Computed values

Experimentally, unstrained AlSb (F-43m) has an electron mass of 0.39 m_e (300 K).
Task: estimate the r2SCAN meta-GGA result for cubic aluminum antimonide (AlSb) [F-43m, no. 216] (+3% biaxial strain in the (001) plane, other dimensions held) (remark: doubtful: the result may have an error that comes from the set-up or the analysis).
Answer: average electron effective mass 0.32 m0

Measurements on VPd3 (I4/mmm) find a volume of 14.34 Å³/atom (diffraction).
Q: What does SevenNet-l3i5 (machine-learned potential) give for cubic VPd3 [Pm-3m, no. 221] (remark: not the ground state)?
A: The volume per atom is 14.9 Å³ per atom.

Q: What does DFT (PBEsol) give for rhombohedral Na2SnMoO6 [R-3, no. 148]?
A: The softest optical mode frequency at q = 0 (negative if unstable) is 66.67 cm^-1 and the direction-averaged optical dielectric constant is 5.434.

Task: estimate the DFT (PBEsol) result for orthorhombic FeTeS [Pmn21, no. 31] (+6.75% shear strain between [001] and [100]).
Answer: softest optical mode frequency at q = 0 (negative if unstable) 126.1 cm^-1

Q: What does DFT (PBEsol) give for orthorhombic Ta2NbC3 [Immm, no. 71] (-2.4% uniaxial strain along [100])?
A: The lattice parameter along the a axis is 3.068 Å, the lattice parameter b is 4.459 Å, the c-axis length is 9.519 Å, the mass density is 12.52 g/cm³, the average nearest-neighbor distance is 2.203 Å and the minimum first-shell coordination distance d_min of Ta is 2.198 Å.

Q: What does DFT (PBE) give for MgLiBi [F-43m]?
A: The bulk modulus K is 33 GPa.

Q: What does DFT (PBEsol) give for CuGa2O4 [Fd-3m] (on the lattice of CuRh2O4)?
A: The DOS near EF (about ±0.4 eV) is 0.466 states/eV per atom, the spin polarization near EF is -77.08 % and the largest local spin magnetic moment μ_spin is 0.608 μB.

Task: estimate the PET-OMAD-S (machine-learned potential) result for trigonal GaAl2N3 [P3m1, no. 156].
Answer: volume per atom 10.8 Å³ per atom

Task: estimate the PET-OMat-S (machine-learned potential) result for cubic CoPtAgAl [F-43m, no. 216].
Answer: elastic tensor component C11 153.2 GPa, elastic tensor component C12 153.1 GPa and elastic tensor component C44 49.77 GPa

Task: estimate the AM05 result for tetragonal ordered Sc0.5Al0.5N [P4/mmm, no. 123] (-0.8% biaxial strain in the (100) plane).
Answer: calculated Eg (direct) 0.521 eV

Task: estimate the MACE-MPA-0+D3(BJ) (machine-learned potential) result for BiSb3SeTe5 [R3m].
Answer: volume per atom 31.2 Å³ per atom

Task: estimate the PET-OMat-S+D3(BJ) (machine-learned potential) result for tetragonal HgClI [P-4m2, no. 115].
Answer: volume per atom 34.0 Å³ per atom

Task: estimate the DFT (PBEsol) result for rhombohedral Ti7C3N4 [R3m, no. 160].
Answer: volume per atom 9.5 Å³ per atom

Task: estimate the DFT (PBE) result for Mn2Ta2O7 [Fd-3m] (spins ferromagnetic).
Answer: volume per atom 12.6 Å³ per atom

Q: What does DFT (PBE) give for MoNb [P4/mmm] (on the lattice of MoNi) (remark: without LO-TO splitting)?
A: The highest-frequency Γ mode without LO–TO splitting is 349 cm^-1.

Task: estimate the DFT (PBEsol) result for monoclinic CsGeBrI2 [Cm, no. 8].
Answer: volume per atom 39.2 Å³ per atom

Task: estimate the DFT-LDA result for tetragonal ordered Ga0.5Al0.5P0.25As0.75 [P-4m2, no. 115].
Answer: average electron effective mass 0.09 m0

Task: estimate the HSE06 hybrid DFT result for tetragonal ordered InP0.5As0.5 [P-4m2, no. 115] (+6.75% shear strain between [001] and [100]) (remark: doubtful: the step to a band edge, which was taken from another method's bands, may not hold here).
Answer: calculated Eg (direct) 0.352 eV

Q: What does DFT (PBEsol) give for WMo3 [P2/m] (-3% biaxial strain in the (001) plane)?
A: The lattice parameter along the a axis is 2.639 Å, the lattice parameter b is 4.305 Å, the c-axis length is 5.344 Å, the mass density is 13.06 g/cm³, the average nearest-neighbor distance is 2.639 Å and the minimum first-shell coordination distance d_min of W is 2.639 Å.

Task: estimate the SevenNet-0 (machine-learned potential) result for monoclinic Bi4PO4I [C2/m, no. 12] (remark: without LO-TO splitting).
Answer: highest-frequency Γ mode without LO–TO splitting 417 cm^-1

Task: estimate the PBE+D3(BJ) result for Bi3AsSe3Te3 [R3m].
Answer: calculated bandgap energy 0.19 eV

When unstrained CeAlGe (I41md) is measured, the saturation moment per atom is 0.2667 μB (in a saturating field, along a, 1.8 K, vibrating-sample magnetometry at 140 kOe).
Task: estimate the DFT (PBEsol) result for tetragonal CeAlGe [I41md, no. 109] (+3% uniaxial strain along [100]).
Answer: net spin moment 0.30 μB/atom

Q: What does SevenNet-l3i5 (machine-learned potential) give for rhombohedral Nb8C5 [R-3m, no. 166]?
A: The G_Hill is 85.56 GPa, the modulus of elasticity (Hill average) is 222.8 GPa, the elastic tensor component C11 is 303.7 GPa, the elastic tensor component C12 is 112.0 GPa, the elastic tensor component C13 is 135.1 GPa and the elastic tensor component C33 is 319.4 GPa.

Task: estimate the RPBE result for a nanosheet of ordered In0.5Ga0.5S0.25Se0.75 (+1.5% biaxial strain in its plane) (remark: doubtful).
Answer: hole eff. mass (directional harmonic avg.) 3.797 m0

Q: What does DFT (PBE) give for cubic barium zirconate [Pm-3m, no. 221] (started as R3m)?
A: The total-energy difference E − E_Pm-3m is 0.02 meV/atom.

Q: What does DFT (PBE) give for WSO6 [P4/mmm] (remark: without LO-TO splitting)?
A: The highest-frequency Γ mode without LO–TO splitting is 795 cm^-1.

Q: What does r2SCAN meta-GGA give for monoclinic Cu2NiV3O8 [C2/m, no. 12]?
A: The net spin moment is 0.09 μB/atom.

Q: What does r2SCAN meta-GGA give for In6P2As3Sb [P3m1]?
A: The DOS near EF (about ±0.4 eV) is 0.412 states/eV per atom.

Task: estimate the DFT (PBE) result for rhombohedral ordered Ge0.25Si0.75 [R3, no. 146].
Answer: lattice parameter along the a axis 6.747 Å, c-axis length 19.31 Å, mass density 3.079 g/cm³ and average nearest-neighbor distance 2.376 Å

Measurements on unstrained KBr (rock salt, Fm-3m) find a band gap of 7.4 eV (mostly low-temperature values).
Task: estimate the HSE06@PBE result for cubic potassium bromide (KBr) [Fm-3m, no. 225] (on the lattice of KCl).
Answer: calculated Eg (direct) 5.964 eV

Task: estimate the MACE-MPA-0 (machine-learned potential) result for AgScSe2 [I41/amd].
Answer: volume per atom 22.8 Å³ per atom

Task: estimate the r2SCAN meta-GGA result for tetragonal Sr2RuSnO6 [P4/mmm, no. 123].
Answer: lattice parameter along the a axis 5.683 Å, c-axis length 3.989 Å, mass density 6.330 g/cm³, average nearest-neighbor distance 2.158 Å, minimum first-shell coordination distance d_min of Ru 1.987 Å and longest Ru bond length in the first coordination shell 1.994 Å